Computed values

## HfZrN [Pmn21]
MACE-MPA-0 (machine-learned potential) results
remark: without LO-TO splitting
highest zone-center phonon frequency: 463 cm⁻¹

## TaZrHf2O8 [C222]
GGA-PBE results
density: 7.446 g/cm³
mean distance to the nearest neighbour: 2.053 Å
lattice constant a: 5.696 Å
lattice constant b: 10.41 Å
lattice constant c: 5.693 Å
mean distance from the Ta site to its 6 nearest neighbours: 2.042 Å

## TiPbO3 [Amm2], -3% biaxial strain in the (100) plane
GGA-PBE results
lattice constant a: 3.999 Å
lattice constant b: 5.528 Å
lattice constant c: 5.690 Å
density: 8.003 g/cm³
mean distance to the nearest neighbour: 1.999 Å
shortest distance from Pb to its first shell of neighbours: 2.460 Å
observed: unstrained TiPbO3 (P4mm): density = 7.9 g/cm³ (single crystal)

## Mg4H7F [Amm2], -0.5% uniaxial strain along [010]
GGA-PBEsol results
static dielectric constant: 9.6

## Ti2SrSnO6 [Amm2]
GGA-PBE results
formation energy: -2.73 eV per atom

## hexagonal Mg2Ni [P6222], -3% uniaxial strain along [0001]
EAM (force field) results
remark: doubtful: it relaxed to a cell whose proportions differ from the given one's by over 8%
volume: 19.0 Å³ per atom
observed: unstrained Mg2Ni (P6222): volume = 17.25 Å³/atom (diffraction)

## TaSbO5 [Pmmm]
HSE03 results
calculated band gap: 1.97 eV

## YCaBaPO6 [F-43m]
GGA-PBEsol results
mean electron effective mass: 0.91 electron masses

## VTaS5 [I4mm]
GGA-PBE results
density of states within about 0.2 eV of the Fermi level: 0.595 states/eV per atom

## fluorite-type SnO2 [Fm-3m], on the lattice of ZrO2
GGA-PBE results
remark: without LO-TO splitting
highest zone-center phonon frequency: 523 cm⁻¹
observed: unstrained SnO2 (rutile, P42/mnm): highest zone-centre phonon = 776 cm⁻¹ (B2g Raman)

## AlIn4P5 [R3m], +2.4% biaxial strain in the (10-10) plane, other dimensions held
GGA-PBE results
mean distance to the nearest neighbour: 2.542 Å
shortest distance from P to its first shell of neighbours: 2.414 Å
longest distance from P to its first shell of neighbours: 2.643 Å

## WSeTe [P63mc], -2.25% biaxial strain in the (0001) plane, other dimensions held
GW (G0W0 from PBE) results
calculated band gap: 0.99 eV

## beta-cristobalite SiO2 [I-42d], +0.5% biaxial strain in the (001) plane
GGA-PBE results
energy relative to the unstrained cell: -0.025 meV/atom
mean in-plane stress, positive in tension: 0.225 GPa

## Ta2Be [I4/mcm], on the lattice of Ta2Ni
GGA-PBEsol results
resistivity times mean free path, ρλ (along c): 7.983 10⁻¹⁶ Ω m²

## infinite-layer CuCaO2
GGA-PBE results
volume: 12.1 Å³ per atom

## AlSc3N4 [P-43m]
SevenNet-0+D3(BJ) (machine-learned potential) results
volume: 13.3 Å³ per atom